Simulation summary

- wurtzite InSb, -0.75% uniaxial deformation along [0001]: HSE06 hybrid DFT theoretical lowest direct band-gap energy E_dir 0.393 eV, elastic strain energy 0.516 meV per atom, σ_uniaxial (tensile > 0) -0.623 GPa; vs experimental value: unstrained InSb (zinc blende, F-43m): band gap = 0.23 eV (literature experimental data extrapolated to 0 K)
- FePdPtTa in I-4m2, no. 119, (001) biaxial strain, ε = +1%: HSEsol theoretical bandgap 0.0 eV
- CrTiSi3C5 in P3m1: N12 min. optical phonon freq. at Γ (imag. as negative) 81.96 cm-1
- Be2BiGe2Sb3 in C2, no. 5: DFT (PBEsol) mean atomic volume 26 Å^3/atom
- GeINaO6 in P312, no. 149, (0001) biaxial strain, ε = -1%: HSE06+BSE Eb^exc of the direct-exciton ground state 1.525 eV, EX (lowest bright state) 4.297 eV, BSE refractive index at 589 nm 1.859
- BrF5MnRb2 in I4mm, no. 107: r2SCAN meta-GGA min. optical phonon freq. at Γ (imag. as negative) 22.68 cm-1
- Au2BaIn2Mg in P-3m1, no. 164: DFT-LDA (remark: without LO-TO splitting) highest phonon wavenumber at q = 0 (without LO–TO splitting) 202 cm-1
- SrRhGe3 in I4mm, at 7.5 GPa: DFT (PBEsol) (remark: without LO-TO splitting) highest phonon wavenumber at q = 0 (without LO–TO splitting) 279 cm-1
- Mg2O3Zn in Immm, no. 71, external pressure of 2 GPa: DFT (PBEsol) (remark: without LO-TO splitting) highest phonon wavenumber at q = 0 (without LO–TO splitting) 496 cm-1
- AlTiW in Cmcm, no. 63: vdW-DF2 mean atomic volume 17 Å^3/atom
- ScYZr in I4mm, no. 107: DFT (PBEsol) (remark: doubtful) 300 K lattice-scattering resistivity in the basal plane 92.20 μΩ cm, c-axis electron-phonon resistivity at 300 K 150.9 μΩ cm, electron-phonon interaction constant lambda 1.356, electronic mean free path at T = 300 K 1.405 nm
- CaAg3Ge in P4mm, on the lattice of CaPd3Ge: DFT (PBEsol) product of resistivity and electron mean free path along the c direction 13.03 10⁻¹⁶ Ω m²
- AlBa2O6Ru in Fm-3m, no. 225, [110], [001] shear strain component = +1.5%: r2SCAN+D3(BJ)-ATM (remark: not the ground state) total magnetic moment per atom 0.3 Bohr magnetons per atom
- BrCl3KNa2Tl in Pm, no. 6, (001) biaxial strain, ε = +3%: DFT (PBEsol) (remark: without LO-TO splitting) highest phonon wavenumber at q = 0 (without LO–TO splitting) 160 cm-1
- β-Cr2N: r2SCAN meta-GGA (remark: without LO-TO splitting) highest phonon wavenumber at q = 0 (without LO–TO splitting) 671 cm-1
- Re3Si in Pm-3n, no. 223: r2SCAN meta-GGA (remark: without LO-TO splitting) highest phonon wavenumber at q = 0 (without LO–TO splitting) 305 cm-1
- Te in P3121, no. 152, -1% uniaxial deformation along [0001]: DFT (PBEsol) (remark: doubtful: it relaxed to a cell whose proportions differ from the given one's by over 8%) elastic strain energy 0.537 meV per atom, σ_uniaxial (tensile > 0) -0.527 GPa
- Ti5Cu in Cmmm: HSE06 hybrid DFT min. optical phonon freq. at Γ (imag. as negative) -132.1 cm-1
- Rb2SeO2F4 in I4/mmm: SevenNet-0 (machine-learned potential) ΔHf -1.9 eV atom⁻¹
- CaF6NaY in P3, no. 143: r2SCAN meta-GGA min. optical phonon freq. at Γ (imag. as negative) 79.54 cm-1, average high-frequency dielectric constant 2.294, long-wavelength refractive index n∞ averaged over polarisation directions 1.515, extraordinary minus ordinary refractive index 0.024
- AlBPSb in P3m1, +2% biaxial strain in the (0001) plane: r2SCAN+D3(BJ) mean atomic volume 20 Å^3/atom
- BrI5IrLiRb2 in Cm, no. 8: r2SCAN meta-GGA average high-frequency dielectric constant 3.733, long-wavelength refractive index n∞ averaged over polarisation directions 1.932
- Mg2S5SeZn4 in P3m1, no. 156: r2SCAN meta-GGA (remark: without LO-TO splitting) highest phonon wavenumber at q = 0 (without LO–TO splitting) 413 cm-1
- CdF6Sn in Fm-3m, no. 225, using the CaSnF6 cell parameters: HSE06 hybrid DFT theoretical bandgap 5.9 eV
- Tl4H3F in I4/mmm: SevenNet-0 (machine-learned potential) (remark: doubtful: it relaxed to a cell whose proportions differ from the given one's by over 8%) mean atomic volume 20 Å^3/atom
- C2SiTa2V in I4mm, no. 107: optB86b-vdW near-Fermi-level density of states (DOS, window half-width ≈ 0.2 eV) 0.394 states/eV per atom
- VSe2 in Pbca: DFT (PBEsol) near-Fermi-level density of states (DOS, window half-width ≈ 0.4 eV) 0.650 states/eV per atom, spin polarization near EF 61.94 %, largest on-site spin moment 1.213 Bohr magnetons
- Mg5Y in Cmmm, no. 65: DFT-LDA min. optical phonon freq. at Γ (imag. as negative) 146.7 cm-1
- alpha-GeTe, -0.5% uniaxial deformation along [1-100]: HSE06 hybrid DFT lattice parameter a 4.165 Å, length of lattice vector c 10.96 Å, ρ 6.038 g/cm3, mean nearest-neighbour (NN) spacing 2.806 Å, min. Te–1NN distance 2.806 Å, largest Te–ligand distance in the first coordination shell 3.267 Å; vs experimental value: unstrained GeTe (R3m): a = 4.173, c = 10.691 Å (300 K, diffraction), density = 6.14 g/cm³
- In2GaSb3 in P3m1: r2SCAN meta-GGA (remark: without LO-TO splitting) highest phonon wavenumber at q = 0 (without LO–TO splitting) 207 cm-1
- As4CuZr2 in P-4m2, no. 115, +1.5% biaxial (001) strain at constant perpendicular cell length: DFT (PBEsol) near-Fermi-level density of states (DOS, window half-width ≈ 0.2 eV) 0.251 states/eV per atom, elastic strain energy 6.959 meV per atom, direction-averaged in-plane stress σip (positive for tension) 4.037 GPa
- Rh6TaV in P4/mmm, no. 123: optB86b-vdW mean atomic volume 14 Å^3/atom